Ti2ZnN (P63/mmc), +1% biaxial strain in the (0001) plane | PET-MAD-S 1.6 (machine-learned potential) (remark: without LO-TO splitting) | highest phonon wavenumber at q = 0 (without LO–TO splitting) 598 1/cm
AuGeAs2 (C2/m), at 5 GPa | PET-OMAD-S (machine-learned potential) (remark: without LO-TO splitting) | highest phonon wavenumber at q = 0 (without LO–TO splitting) 211 1/cm
monoclinic ordered Cd0.5Hg0.5S0.5Te0.5 (Cm), shear strain of +3.6% between the [010] and [001] directions | PET-OMAD-S (machine-learned potential) (remark: without LO-TO splitting) | highest phonon wavenumber at q = 0 (without LO–TO splitting) 273 1/cm
tetragonal K2BaPtO4 (I-4m2) | hybrid DFT (HSE06) (remark: without LO-TO splitting) | highest phonon wavenumber at q = 0 (without LO–TO splitting) 737 1/cm
SrMgC4 (Cmmm) | DFT (r2SCAN) (remark: without LO-TO splitting) | highest phonon wavenumber at q = 0 (without LO–TO splitting) 1970 1/cm
cubic CdLu3N (Pm-3m) | DFT-PBEsol (remark: without LO-TO splitting) | highest phonon wavenumber at q = 0 (without LO–TO splitting) 382 1/cm
trigonal Ge3SSeTe4 (P3m1) | rVV10 (remark: without LO-TO splitting) | highest phonon wavenumber at q = 0 (without LO–TO splitting) 281 1/cm
NaRhCl6 (R-3) | SevenNet-0 (machine-learned potential) (remark: doubtful: it relaxed to a cell whose proportions differ from the given one's by over 8%; without LO-TO splitting) | highest phonon wavenumber at q = 0 (without LO–TO splitting) 324 1/cm
trigonal IrTeI (P3m1) | DFT (LDA) (remark: without LO-TO splitting) | highest phonon wavenumber at q = 0 (without LO–TO splitting) 198 1/cm
rhombohedral silver fulminate (AgNCO) | r²SCAN+D3(BJ)-ATM (remark: without LO-TO splitting) | highest phonon wavenumber at q = 0 (without LO–TO splitting) 2182 1/cm
tetragonal LiCu2BiS4 (I-42m), +1.5% (001) biaxial strain, out-of-plane dimension fixed | hybrid DFT (HSE06) (remark: without LO-TO splitting) | highest phonon wavenumber at q = 0 (without LO–TO splitting) 345 1/cm
tetragonal IrAgCu2 (P4/mmm) | DFT (r2SCAN) (remark: without LO-TO splitting) | highest phonon wavenumber at q = 0 (without LO–TO splitting) 222 1/cm
orthorhombic Mo4Al3Pt (Fmm2) | DFT-PBEsol (remark: without LO-TO splitting) | highest phonon wavenumber at q = 0 (without LO–TO splitting) 377 1/cm
orthorhombic ordered Ga0.4Al0.6Sb (Imm2) | DFT (r2SCAN) (remark: without LO-TO splitting) | highest phonon wavenumber at q = 0 (without LO–TO splitting) 324 1/cm
orthorhombic LiSc2In (Cmcm) | DFT-PBEsol (remark: without LO-TO splitting) | highest phonon wavenumber at q = 0 (without LO–TO splitting) 359 1/cm
tetragonal CuGa3As2Te2 (P-4m2), (110) in-plane biaxial strain of -0.5% | DFT-PBEsol (remark: without LO-TO splitting) | highest phonon wavenumber at q = 0 (without LO–TO splitting) 254 1/cm
hexagonal KLiSe (P-6m2) | DFT-PBEsol (remark: without LO-TO splitting) | highest phonon wavenumber at q = 0 (without LO–TO splitting) 379 1/cm
cubic VFeCoGe (F-43m) | DFT-PBEsol (remark: without LO-TO splitting) | highest phonon wavenumber at q = 0 (without LO–TO splitting) 248 1/cm
hexagonal Ni2Ge (P63/mmc), (11-20) in-plane biaxial strain of +1% | DFT (r2SCAN) (remark: without LO-TO splitting) | highest phonon wavenumber at q = 0 (without LO–TO splitting) 299 1/cm
CdI2-type HfSe2, shear strain of +1.5% between the [1-100] and [0001] directions | optB86b-vdW (remark: without LO-TO splitting) | highest phonon wavenumber at q = 0 (without LO–TO splitting) 216 1/cm
CaPdAl6 (P4/mmm), -2.4% biaxial strain in the (001) plane, other dimensions held | MACE-MPA-0 (machine-learned potential) (remark: without LO-TO splitting) | highest phonon wavenumber at q = 0 (without LO–TO splitting) 402 1/cm
β-Y2Si2O7, +2% (001) biaxial strain, out-of-plane dimension fixed | DFT-PBEsol (remark: without LO-TO splitting) | highest phonon wavenumber at q = 0 (without LO–TO splitting) 1017 1/cm
tetragonal Rh3Cu2In (P4/mmm) | PET-OMat-S (machine-learned potential) (remark: without LO-TO splitting) | highest phonon wavenumber at q = 0 (without LO–TO splitting) 222 1/cm
tetragonal LiAlI4 (I-4) | PET-MAD-S 1.6 (machine-learned potential) (remark: without LO-TO splitting) | highest phonon wavenumber at q = 0 (without LO–TO splitting) 333 1/cm
L12 CrPt3 | PET-OMat-S (machine-learned potential) (remark: without LO-TO splitting) | highest phonon wavenumber at q = 0 (without LO–TO splitting) 198 1/cm
lonsdaleite Si, shear strain of +4.5% between the [1-100] and [0001] directions | PET-MAD-S 1.6 (machine-learned potential) (remark: without LO-TO splitting) | highest phonon wavenumber at q = 0 (without LO–TO splitting) 508 1/cm; vs measured: unstrained Si (4-layer polytype, P63/mmc): highest zone-centre phonon 516 cm⁻¹ (powder, Raman at room temperature)
tetragonal PtNi2Pb (I-4m2) | DFT-PBEsol (remark: without LO-TO splitting) | highest phonon wavenumber at q = 0 (without LO–TO splitting) 189 1/cm
tetragonal Ta4CoSi (I422) | DFT-PBEsol (remark: without LO-TO splitting) | highest phonon wavenumber at q = 0 (without LO–TO splitting) 429 1/cm
rhombohedral CdS (R3m), (0001) in-plane biaxial strain of +2.25% | DFT (r2SCAN) (remark: without LO-TO splitting) | highest phonon wavenumber at q = 0 (without LO–TO splitting) 287 1/cm; vs measured: CdS (F-43m): highest zone-centre phonon 246 cm⁻¹ (film, 4.1 nm, 100 K, in situ resonant Raman)
wurtzite-derived Mg2PN3, [001] axis strained uniaxially by +0.5% | DFT-PBEsol (remark: without LO-TO splitting) | highest phonon wavenumber at q = 0 (without LO–TO splitting) 985 1/cm
trigonal SnGeSi (P-3m1), shear strain of +5.4% between the [11-20] and [1-100] directions | GFN1-xTB (tight binding) (remark: without LO-TO splitting) | highest phonon wavenumber at q = 0 (without LO–TO splitting) 379 1/cm
orthorhombic BaSrCu3O5 (Amm2), -3% (001) biaxial strain, out-of-plane dimension fixed | DFT (r2SCAN) (remark: without LO-TO splitting) | highest phonon wavenumber at q = 0 (without LO–TO splitting) 615 1/cm